DFT results

monoclinic C2HgN2Se2 [C2/m, No. 12], on the lattice of C2HgN2S2; DD-PBE0; theoretical smallest direct gap: 3.707 eV
cubic AgBC4As4 [P-43m, No. 215]; LMBJ; theoretical smallest direct gap: 3.148 eV
monoclinic InSbSe3 [Cc, No. 9]; HSEsol; theoretical smallest direct gap: 1.567 eV [measured: InSbSe3 (Pnma): band gap = 0.92 eV (optical measurement)]
ZrP2O6Cl2 [P-3m1]; DD-RSH-CAM; theoretical smallest direct gap: 7.699 eV
tetragonal Pb2CdS3 [I4/mmm, No. 139], +0.5% biaxial strain in the (110) plane; DSH; theoretical smallest direct gap: 1.595 eV
CH7N7O4 [Pc], +2.4% biaxial strain in the (001) plane; HSE06+D3(BJ); theoretical smallest direct gap: 3.976 eV
monoclinic SbO2IF8 [P2_1/c, No. 14]; DD-PBE0; theoretical smallest direct gap: 7.567 eV
orthorhombic C3H3IO2 [Cmce, No. 64], at 0.5 GPa; rVV10; theoretical smallest direct gap: 2.407 eV